{"compound": "Sb₄Se₃", "space_group": "R3̄m", "system": "-1.5% isotropic strain within the (0001) plane", "method": "HSE06+D3(BJ)", "strain energy per atom [meV per atom]": 3.206, "⟨σ∥⟩ (tension positive) [GPa]": -1.348}
{"compound": "BiAs7S12", "space_group": "Pm", "system": "-0.8% biaxial strain in the (010) plane", "method": "PET-OMAD-S+D3(BJ) (machine-learned potential)", "strain energy per atom [meV per atom]": 0.462, "⟨σ∥⟩ (tension positive) [GPa]": -0.508}
{"compound": "SrIrO3", "space_group": "Imma", "method": "BLYP", "remark": "doubtful: it includes the strain energy of another functional's geometry", "enthalpy of formation [eV/atom]": -1.87}
{"compound": "TlFeSe2", "space_group": "C2/m", "system": "-3% uniaxial strain along [010], other dimensions held", "method": "HSE03", "remark": "not the ground state; doubtful", "theoretical energy band gap [eV]": 0.00, "lab value": "unstrained TlFeSe2 (C2/m): band gap 0.68 eV (electrical conductivity vs temperature)"}
{"compound": "Ti₂CoNiSi₂", "space_group": "R3m", "method": "r²SCAN", "enthalpy of formation [eV/atom]": -0.37}
{"compound": "AlB₂NSb₂", "space_group": "P3m1", "method": "PBEsol", "cell volume per atom [Å^3/atom]": 15.7}
{"compound": "scheelite calcium tungstate", "method": "GW (G₀W₀@r2SCAN)", "photon energy at which the absorption coefficient reaches 10 μm⁻¹ [eV]": 6.731, "reflectance R at λ = 589 nm [%]": 10.38, "refractive index n (λ = 589 nm)": 1.951, "589 nm extinction coefficient": 0.000, "refractive index n (λ = 193 nm)": 2.596, "193 nm extinction coefficient": 0.008, "lab value": "refractive index 1.918 (scheelite, at 589 nm)"}
{"compound": "LaCsSeTe", "space_group": "R3m", "method": "HSE06", "theoretical energy band gap [eV]": 2.39}
{"compound": "Ga₅Al₃Bi₈", "space_group": "R3m", "method": "PET-OMAD-S (machine-learned potential)", "G_Hill [GPa]": 18.22, "Young's modulus (Voigt–Reuss–Hill average) [GPa]": 47.50, "second-order elastic constant C11 [GPa]": 69.07, "second-order elastic constant C12 [GPa]": 27.96, "second-order elastic constant C13 [GPa]": 23.68, "second-order elastic constant C33 [GPa]": 73.70}
{"compound": "MnFe₂PtNi₂", "space_group": "P2/m", "method": "PET-OMat-S (machine-learned potential)", "B0 [GPa]": 198}
{"compound": "AlSb2GaN4", "space_group": "I-4", "method": "PET-OMat-S (machine-learned potential)", "remark": "without LO-TO splitting", "highest phonon wavenumber at q = 0 (without LO–TO splitting) [1/cm]": 626}
{"compound": "Nb₈Co₄SnSb₃", "space_group": "Cm", "system": "-1.2% isotropic strain within the (100) plane", "method": "PBEsol", "average DOS within approximately ±0.4 eV of the Fermi level [states/eV per atom]": 0.924, "strain energy per atom [meV per atom]": 4.594, "⟨σ∥⟩ (tension positive) [GPa]": -2.860}
{"compound": "TiPtS₂Te₂", "space_group": "P2/m", "method": "rev-vdW-DF2", "average DOS within approximately ±0.2 eV of the Fermi level [states/eV per atom]": 0.379}
{"compound": "CsRbNbCl₄Br₂", "space_group": "I4̄m2", "system": "uniaxial strain ε = -3% along [001]", "method": "r²SCAN", "unit-cell edge length a [angstrom]": 7.448, "lattice constant c [angstrom]": 10.06, "ρ [g/cm3]": 3.648, "average nearest-neighbor distance ⟨dNN⟩ [angstrom]": 2.726, "shortest Cs nearest-neighbour distance [angstrom]": 3.647, "maximum distance from Cs to its first-shell neighbors [angstrom]": 3.725}
{"compound": "SrCaMg4O6", "space_group": "C2/m", "method": "MS2", "theoretical energy band gap [eV]": 3.70}
{"compound": "CoPt3", "space_group": "Pm-3m", "method": "HSE06", "second-order elastic constant C44 [GPa]": 117.9, "largest atomic spin magnetic moment [Bohr magnetons]": 2.502, "VRH Poisson's ratio": 0.336, "vL (polycrystal) [km s⁻¹]": 4.255, "shear sound speed (polycrystalline) [km s⁻¹]": 2.114, "Debye temperature from elastic constants [K]": 288.8, "lab value": "C44 102 GPa (L12 ordered (Cu3Au type), single crystal, 300 K, inelastic neutron scattering), ordered moment 1.64 μB (Cu3Au type, for Co, atomically ordered)"}